Simulation summary

[N12] chalcopyrite CuBS₂: calculated widest DOS gap near the Fermi level EF = 2.052 eV, calculated energy gap between occupied and unoccupied states = 2.052 eV [measured: band gap = 3.61 eV (powder, UV-Vis diffuse reflectance)]
[DFT-HSE06] Ga₂ZnS₂Te₂ in No. 1: calculated widest DOS gap near the Fermi level EF = 2.301 eV, calculated energy gap between occupied and unoccupied states = 2.301 eV
[DFT-HSE06] Zn₂CdSTe₂ in No. 156, Se_{S} center, 1-in-9 replacement: calculated widest DOS gap near the Fermi level EF = 1.634 eV, calculated energy gap between occupied and unoccupied states = 1.634 eV
[DD-r2SCANH] BaSb2B2O7 in R32: calculated widest DOS gap near the Fermi level EF = 4.537 eV, calculated energy gap between occupied and unoccupied states = 4.537 eV
[DFT-HSE06] Zn₃Hg₃CdTe₇ in No. 160, Hg_{Zn}× center (site 1 of 3), 42 atoms per supercell: calculated widest DOS gap near the Fermi level EF = 0.692 eV, calculated energy gap between occupied and unoccupied states = 0.692 eV
[HISS] Pd₈Ba₄SbS₁₅ in No. 8: calculated widest DOS gap near the Fermi level EF = 0.725 eV, calculated energy gap between occupied and unoccupied states = 0.725 eV, largest on-site spin moment = 0.276 Bohr magnetons
[RS-DDH] weberite-type NbLa₃O₇ in No. 62, Y_{La} center (6-fold site), 1-in-12 replacement: calculated widest DOS gap near the Fermi level EF = 4.872 eV, calculated energy gap between occupied and unoccupied states = 4.872 eV [measured: undoped NbLa3O7 (phase not stated): band gap = 3.9 eV (powder)]
[DFT-HSE06] Ba₃SiO₅ in No. 140: calculated widest DOS gap near the Fermi level EF = 5.043 eV, calculated energy gap between occupied and unoccupied states = 5.043 eV
[DFT-HSE06] SnSr₂O₄ in No. 138, Se_{O} center (site 1 of 3), 1-in-16 replacement: calculated widest DOS gap near the Fermi level EF = 3.028 eV, calculated energy gap between occupied and unoccupied states = 3.028 eV [measured: undoped SnSr2O4 (Cmce): optical gap = 4.6 eV (roughly, at an unstated temperature, by optical absorption)]
[DSH] gamma-Si3N4 in Fd-3m: calculated widest DOS gap near the Fermi level EF = 5.465 eV, calculated energy gap between occupied and unoccupied states = 5.465 eV [measured: band gap = 4.8 eV (c (cubic))]
[DD-r2SCANH+SOC] AlGaNSb in No. 9, As_{N} center, 1-in-8 replacement: calculated widest DOS gap near the Fermi level EF = 0.949 eV, calculated energy gap between occupied and unoccupied states = 0.949 eV
[DFT-HSE06] HgSbTeI in No. 8: calculated widest DOS gap near the Fermi level EF = 1.271 eV, calculated energy gap between occupied and unoccupied states = 1.271 eV
[DFT-HSE06] PdMg₂O₄ in No. 65, Cu_{Pd} center, 1-in-4 replacement: calculated widest DOS gap near the Fermi level EF = 1.762 eV, calculated energy gap between occupied and unoccupied states = 1.762 eV, total spin magnetic moment of the cell = 1 Bohr magnetons, largest on-site spin moment = 0.468 Bohr magnetons
[DFT-r2SCAN] Cu₂BaSb₂Se₆ in No. 2, Bi_{Se} center (next to 1 Cu and 2 Sb), 1-in-18 replacement: calculated widest DOS gap near the Fermi level EF = 0.563 eV, calculated energy gap between occupied and unoccupied states = 0.000 eV
[DFT-HSE06] cubic K₂CsSb, Rb_{Cs} center, 1-in-8 replacement: calculated widest DOS gap near the Fermi level EF = 1.526 eV, calculated energy gap between occupied and unoccupied states = 1.526 eV [measured: K2CsSb (cubic, AlCu2Mn type, Fm-3m): band gap = 1.0 eV (p-type)]
[BLYP] InZn₃CuS₅ in No. 1: calculated widest DOS gap near the Fermi level EF = 0.926 eV, calculated energy gap between occupied and unoccupied states = 0.926 eV